Simulation summary

Q: What does GW (G₀W₀@PBE) give for rhombohedral GeSe (space group R3m) (remark: doubtful: the step to a band edge, which was taken from another method's bands, may not hold here)?
A: The calculated smallest direct gap is 0.180 eV.
In experiments on GeSe (Pnma), the smallest direct gap is 1.15 eV (single crystal, room-temperature absorption).

Q: What does GGA-PBE give for Na2ScBiSb (space group P4/nmm, #129) (fixed Na2NdBiSb cell) (remark: doubtful)?
A: The density of states within about 0.2 eV of the Fermi level is 0.347 states/eV per atom.

Task: estimate the GGA-PBEsol result for M'-yttrium tantalate (space group P2/c, #13) (biaxial ε_∥ = -0.8%, (001) plane).
Answer: energy relative to the unstrained cell 1.530 meV/atom and mean in-plane stress, positive in tension -2.583 GPa

Q: What does rev-vdW-DF2 give for PdMoTe4 (space group P2/m, #10) (fixed PtMoTe4 cell)?
A: The calculated band gap is 0.00 eV.

Q: What does MEAM (force field) give for Fe3CoNi2 (space group Pmmm, #47) (under 7.5 GPa)?
A: The volume is 11.1 Å³ per atom.

Task: estimate the r²SCAN result for RbYCr2O6 (space group P4/mmm) (-3.6% uniaxial strain along [100]) (remark: doubtful: it includes the strain energy of another functional's geometry).
Answer: energy relative to the unstrained cell 8.699 meV/atom

Q: What does HSEsol give for a free-standing 2D crystal of GeSnS2Se2 (uniaxial Δa/a_0 = +2.4% at fixed transverse dimensions, with a the shortest lattice vector)?
A: The calculated band gap is 1.16 eV.

Q: What does GGA-PBEsol give for Au2GeCO (space group Amm2, #38)?
A: The volume is 14.3 Å³ per atom.

Task: estimate the GGA-PBEsol result for MgAgAs-type LuNiSb.
Answer: Poisson's ratio (Hill average) 0.240, longitudinal speed of sound in a polycrystal 4.467 km/s, transverse speed of sound in a polycrystal 2.614 km/s and elastic Debye temperature 319.9 K
In experiments on it, the longitudinal speed of sound is 4.5 km/s (polycrystal, 295 K, ultrasonic pulse measurement) and the transverse speed of sound is 2.585 km/s (polycrystal, 295 K, ultrasonic pulse measurement).

Task: estimate the GGA-PBE result for galena (lead sulfide).
Answer: shear modulus (Hill average) 30.28 GPa, Young's modulus (Hill average) 76.31 GPa, elastic constant C11 125.4 GPa, elastic constant C12 16.88 GPa and elastic constant C44 20.05 GPa
In the lab, it shows a shear modulus of 31.9 GPa (galena, single crystal, 298 K), a Young's modulus of 70.2 GPa (rock salt, ultrasonic sound velocity), a C11 of 127 GPa (rock salt, 300 K), a C12 of 29.8 GPa (300 K) and a C44 of 24.8 GPa (cubic).

Q: What does MACE-MPA-0 (machine-learned potential) give for Au4PbSnP4 (space group Amm2) (-2.25% biaxial strain in the (001) plane, other dimensions held)?
A: The energy relative to the unstrained cell is 13.25 meV/atom and the mean in-plane stress, positive in tension is -4.699 GPa.

Q: What does PBE+D3(BJ) give for lead metagermanate (space group Cmcm, #63)?
A: The lowest optical phonon at the zone centre (negative if imaginary) is 50.25 cm⁻¹.

Q: What does DFT-LDA give for Co (space group Fm-3m)?
A: The magnetic moment is 1.58 μB per atom.
Measurements on Co (Fm-3m) find a saturation moment per atom of 1.7 μB (fcc, bulk phase value).

Task: estimate the GGA-PBEsol result for K3NaO2 (space group Pn-3m) (at 4 GPa).
Answer: volume 17.9 Å³ per atom

Q: What does PBE0@PBE give for In3Ga2AlP6 (space group P3m1, #156)?
A: The calculated smallest direct gap is 2.232 eV.

Q: What does DFT-LDA give for Zr3SiO8 (space group Amm2, #38) (remark: doubtful: it includes the strain energy of another functional's geometry)?
A: The formation energy is -3.46 eV per atom.